Calculated properties

Q: What does optB88-vdW give for Lu substituting for Y in MgYPt2P2 (P63/mmc) (1 in 6)?
A: The N(E) within ~0.4 eV of E$_F$ is 0.362 states/eV per atom.

Task: estimate the r²SCAN+rVV10 result for Sb$_\text{Se}$ (site 3 of 3) in ordered MoSe$_{0.75}$Te$_{1.25}$ (Pm) (1 in 6).
Answer: unit-cell parameter a 5.990 angstrom, b-axis length 3.484 angstrom, lattice parameter c 13.87 angstrom, average bond length at the dopant site (3 nearest neighbors) 2.749 angstrom and change in average atomic volume 0.284 %

Task: estimate the r²SCAN+SOC result for orthorhombic VIr.
Answer: V/N 13.6 Å3/atom
Experiment gives VIr (Cmmm) a volume of 13.67 Å³/atom (diffraction).

Task: estimate the r²SCAN+SOC result for the Pt$_3$In (100) surface (I4/mmm) (4.1 Å film).
Answer: E$_{vac}$ − E$_F$ 4.94 eV

Q: What does hybrid DFT (HSE06) give for La$_5$AgIn$_4$ (P4/mmm)?
A: The N(E) within ~0.2 eV of E$_F$ is 0.569 states/eV per atom.

Q: What does DFT (r2SCAN) give for the ordered NbW$_{0.8}$Mo$_{0.2}$ (110) surface (P4/mmm) (6.8 Å film)?
A: The E$_{vac}$ − E$_F$ is 4.69 eV.

Q: What does PET-OMat-S (machine-learned potential) give for H$_\text{i}^{×}$ in ordered CdS$_{0.875}$Se$_{0.125}$ (R3m) (48-atom cell, from the pure elements)?
A: The formation energy E$_f$ is 1.02 eV.

Task: estimate the DFT (r2SCAN) result for F$_\text{O}$ in KLaTa$_2$O$_6$ (Fm$\bar{3}$m) (16.7% F).
Answer: unit-cell parameter a 8.128 angstrom, average bond length at the dopant site (2 nearest neighbors) 2.186 angstrom and change in average atomic volume 2.839 %

Task: estimate the DFT (PBEsol) result for Ge$_\text{Si}$ in WMn$_2$Si (P4/mmm) (1 in 8).
Answer: substitution energy 0.92 eV

Task: estimate the r²SCAN+SOC result for H$_\text{i}^{×}$ in ScInTe$_2$ (R3m) (28-atom cell, from the pure elements) (remark: doubtful: it includes the strain energy of another functional's geometry).
Answer: formation energy E$_f$ 0.36 eV

Task: estimate the PET-OMat-S (machine-learned potential) result for H$_\text{i}^{×}$ in MnRh$_5$Se$_8$ (I$\bar{4}$m2) (28-atom cell, from the pure elements).
Answer: formation energy E$_f$ -0.12 eV

Q: What does DFT (r2SCAN) give for a neutral As-on-B antisite (site 3 of 4) in B3P2As (Pmm2) (24-atom cell, from the pure elements) (remark: doubtful)?
A: The formation energy E$_f$ is 4.37 eV.

Q: What does DFT (PBEsol) give for the Sc$_4$RuPd$_3$ (110) surface (P4/mmm) (6.8 Å film)?
A: The E$_{vac}$ − E$_F$ is 3.95 eV.

Q: What does hybrid DFT (HSE06) give for RuBiO$_4$ (Cmcm)?
A: The largest on-site spin moment is 1.206 μB.

Q: What does DFT (r2SCAN) give for the MoPd$_7$ (100) surface (I4/mmm) (3.9 Å film)?
A: The mean NN distance is 2.559 angstrom, the separation of the film's two opposite outermost atomic planes is 3.214 angstrom and the shortest interatomic contact is 2.429 angstrom.

Task: estimate the hybrid DFT (HSE06) result for v$_\text{Mg}^{×}$ in Mg$_2$ZrPt$_9$ (P4/mmm) (24-atom cell, from the pure elements) (remark: doubtful: it includes the strain energy of another functional's geometry).
Answer: formation energy E$_f$ 3.81 eV

Task: estimate the hybrid DFT (HSE06) result for Ga$_\text{Mn}^{×}$ in CuMn$_4$GaSe$_8$ (I$\bar{4}$m2) (28-atom cell, from the pure elements) (remark: doubtful: it includes the strain energy of another functional's geometry).
Answer: formation energy E$_f$ 0.54 eV

Task: estimate the r²SCAN+rVV10 result for Mg$_2$TiIn$_3$S$_8$ (R$\bar{3}$m).
Answer: largest on-site spin moment 0.845 μB

Task: estimate the hybrid DFT (HSE06) result for Au$_\text{Rh}$ in NbRhAs$_2$ (Pnma) (1 in 8).
Answer: substitution energy 1.65 eV

Task: estimate the DFT (PBEsol) result for the Ru$_2$NiCu$_5$ (11$\bar{2}$0) surface (P3m1) (5.1 Å film).
Answer: N(E) within ~0.2 eV of E$_F$ 1.023 states/eV per atom

Task: estimate the hybrid DFT (HSE06) result for the (101) surface of MgLa2Cu2 (P4/mbm) (5.2 Å film).
Answer: N(E) within ~0.2 eV of E$_F$ 0.723 states/eV per atom

Task: estimate the hybrid DFT (HSE06) result for Hg substituting for Zn in PtAu2Zn (P4mm) (1 in 8).
Answer: N(E) within ~0.4 eV of E$_F$ 0.249 states/eV per atom

Task: estimate the DFT (r2SCAN) result for the ScTeSe (010) surface (Cmcm) (21.7 Å film) (remark: doubtful).
Answer: N(E) within ~0.2 eV of E$_F$ 0.575 states/eV per atom

Task: estimate the BEEF-vdW result for the (110) surface of MoP (I41md) (4.5 Å film) (remark: doubtful: it includes the strain energy of another functional's geometry).
Answer: surface energy 2.00 J m⁻²